Q: What does r2SCAN+rVV10 give for ZrGeTe (space group P4/nmm)?
A: The volume is 23 Å³/atom.
Measurements on it find a volume of 21.42 Å³/atom (diffraction).

Task: estimate the r2SCAN meta-GGA result for monoclinic Cu<sub>6</sub>Sn<sub>5</sub>.
Answer: volume 18 Å³/atom
In the lab, Cu6Sn5 (C2/c) shows a volume of 17.78 Å³/atom (diffraction).